Crystal  Space group  Case  Functional  Remark  Result  lab value
ordered Hg0.25Zn0.75Te  I-42m  -  r2SCAN, of the electrons alone, at long wavelengths  -  birefringence 0.033; refractive index 2.979  -
MgCoF6 (magnesium cobalt fluoride)  R-3  -  DFT-r2SCAN  -  shear modulus 33 GPa; Young's modulus 69 GPa  -
Tc8Rh  I4/mmm  -  r2SCAN+DMFT at 600 K with a fixed double counting  with mostly assumed scattering  paramagnet's electronic thermal conductivity at 600 K by DMFT 132.0 W/(m K)  -
ZnBeO2 (zinc beryllium oxide)  I-42d  -  evGW0  -  theoretical band gap 5.82 eV  -
CuMn2Te4 (copper manganese telluride)  Fd-3m  (210) slab  DFT-r2SCAN  -  surface energy 0.42 J/m2  -
Sr8AuN4 (strontium gold nitride)  R-3m  -  r2SCAN+rVV10  -  formation energy -0.74 eV/atom  -
MgAl2O4 spinel  Fd-3m  -  time-dependent r2SCAN  -  main peak of electron energy loss by TDDFT 24.9 eV  -
Fe13Pt3  Pm-3m  (100) surface  DFT-r2SCAN  -  surface energy 2.51 J/m2  -
Sr2Mn2O5 (strontium manganese oxide)  Pbam  -  Boltzmann equation in the hybrid HSE06  without scattering by spins  ratio of the best direction's lattice thermal conductivity to the worst's at 300 K by the Boltzmann equation in HSE06 1.56; lattice thermal conductivity in its worst direction at 300 K by the Boltzmann equation in HSE06 4.01 W/(m K); mean lattice thermal conductivity at 300 K by the Boltzmann equation in HSE06 4.86 W/(m K); mean lattice thermal conductivity in HSE06 at 300 K in grains of 50 nm 3.4 W/(m K)  -
RhSbS (110) surface  P2_13  -  r2SCAN+rVV10  -  surface energy 1.62 J/m2  -
LaMnSi2  Cmcm  -  DFT-r2SCAN  -  volume 19.6 Å³/atom  volume 18.86 Å³/atom (293 K, diffraction)
ordered Sc0.5In0.5N  P-4m2  -  DFT-r2SCAN  -  theoretical band gap 1.62 eV  -
Sc3HfN4 (scandium hafnium nitride)  Cmmm  -  DFT-r2SCAN  -  density 6.73 g/cm³; energy above competing phases -4 meV/atom; cohesive energy 6.88 eV/atom; states at Fermi level 0.15 per eV per atom  -
Li11TiAs5  Cm  -  DFT-r2SCAN  -  shear modulus 30 GPa; Young's modulus 70 GPa  -
Nb3B4 (niobium boride)  Immm  -  DFT-r2SCAN  -  width of the hyperbolic range of photon energy 0.00 eV; chroma C* 1; lightness L* 76; least plasma energy over polarisations 5.46 eV; ratio of the second-greatest to the greatest of the three principal plasma energies 0.90; transmittance of daylight through a film 10 nm thick 24 %  -
HfNbInC (hafnium niobium indium carbide)  P-3m1  (0001) slab  DFT-r2SCAN  -  surface energy 1.96 J/m2  -
CdCN2  R-3m  -  Boltzmann equation in r2SCAN  -  share of the lattice thermal conductivity that is tunnelling between modes at 300 K by the Boltzmann equation in r2SCAN 8.00 %; ratio of the best direction's lattice thermal conductivity to the worst's at 300 K by the Boltzmann equation in r2SCAN 1.66; lattice thermal conductivity in r2SCAN at 300 K in the worst direction 5.50 W/(m K); mean width of the phonons, as a share of their frequency, at 300 K by the Boltzmann equation in r2SCAN 4.60 %; mean lattice thermal conductivity at 300 K by the Boltzmann equation in r2SCAN 6.75 W/(m K)  -
Ca2Hf3O8 (calcium hafnium oxide)  C2/m  -  DFT-r2SCAN  -  formation energy -3.63 eV/atom  -
Ag3Al5  Cm  -  DFT-r2SCAN  -  net magnetic moment 0.00 μB/atom  -
Ca4MgSn3  I4/mcm  -  DFT-r2SCAN  -  volume 28.6 Å³/atom  -
Co4Ga3Ge (cobalt gallium germanide)  Im-3m  -  r2SCAN, from the optical spectrum  -  plasma energy of the free electrons 4.65 eV  -
perovskite LaWN3  -  -  HSE06 with spin-orbit coupling where it matters, over all directions  -  mean electron effective mass 1.00 m_e  -
FeCoB (iron cobalt boride)  Fmmm  (130) slab  DFT-r2SCAN  -  work function 4.81 eV  -
K2Zn3O4 (potassium zinc oxide)  C2/c  -  DFT-r2SCAN  -  lattice thermal conductivity along a at 300 K by the Boltzmann equation in r2SCAN 2.14 W/(m K); lattice thermal conductivity along b at 300 K by the Boltzmann equation in r2SCAN 2.30 W/(m K); lattice thermal conductivity along c at 300 K by the Boltzmann equation in r2SCAN 3.52 W/(m K); free path beyond which half of the heat is carried at 300 K by the Boltzmann equation in r2SCAN 14.7 nm; mean lattice thermal conductivity with one isotope of each element at 300 K by the Boltzmann equation in r2SCAN 2.67 W/(m K); share of the heat-carrying phonons' scattering that is by four-phonon collisions at 300 K by the Boltzmann equation in r2SCAN 9.0 %  -
Tm2C2Te  C2/c  -  r2SCAN+rVV10  -  volume 18.8 Å³/atom  -
Y2CS  R-3m  -  r2SCAN+rVV10  -  net magnetic moment 0.00 μB/atom  -
CsSb2S4  P-1  -  DFT-r2SCAN  -  electronic permittivity 6.93  -
VFeCo4Ga2  R-3m  -  DFT-r2SCAN  -  shear modulus 102 GPa; Young's modulus 261 GPa  -
Mn5O8 (manganese oxide)  C2/m  -  r2SCAN+U  -  shear modulus 60 GPa; Young's modulus 161 GPa  -
MgInGaTe4 (magnesium indium gallium telluride)  I-4  -  DFT-r2SCAN  -  formation energy -0.62 eV/atom  -
V-Sn compound V3Sn  Pm-3n  (211) slab  DFT-r2SCAN  -  surface energy 1.95 J/m2  -
Chevrel-phase Mo3Se4 (3-1-21) surface  -  -  DFT-r2SCAN  -  surface energy 0.40 J/m2  -